{"compound": "MoSi2", "space_group": "#139", "system": "decohesion at a (001) layer of germanium atoms substituting for silicon, C11b structure, 2.44 Ge per nm² or 1 per 4 primitive cells of the plane, neutral cell, cut between atomic planes 1.33 Å apart, with Si outermost on both sides, with Ge on the relaxed surface after cleaving", "method": "r²SCAN", "work function Φ (of the face with Ge) [eV]": 4.60}
{"compound": "Co(20-23) surface", "space_group": "#194", "system": "unreconstructed, terrace ending in a close pair of planes, vicinal to (10-11), lowest-energy edge termination in PBEsol, whose least coordinated atom is Co with 7 neighbours", "method": "RPBE on rescaled PBEsol geometries", "remark": "not checked against measurements", "work function Φ [eV]": 4.41, "measured": "Co (phase not stated): work function = 5 eV (clean surface in vacuum)"}
{"compound": "Rh(110) surface", "space_group": "#225", "system": "unreconstructed", "method": "RPBE on rescaled PBEsol geometries", "remark": "not checked against measurements", "work function Φ [eV]": 4.40, "measured": "work function = 4.8 eV ((110) face)"}
{"compound": "Pt2Si(001) surface", "space_group": "#139", "system": "17.9 Å slab, relaxed in the 1×1 cell, cut between atomic planes 1.49 Å apart, with Si outermost on one side and Pt on the other", "method": "r²SCAN", "work function Φ (on the side cut with Si outermost) [eV]": 4.92, "work function Φ (on the side cut with Pt outermost) [eV]": 5.54}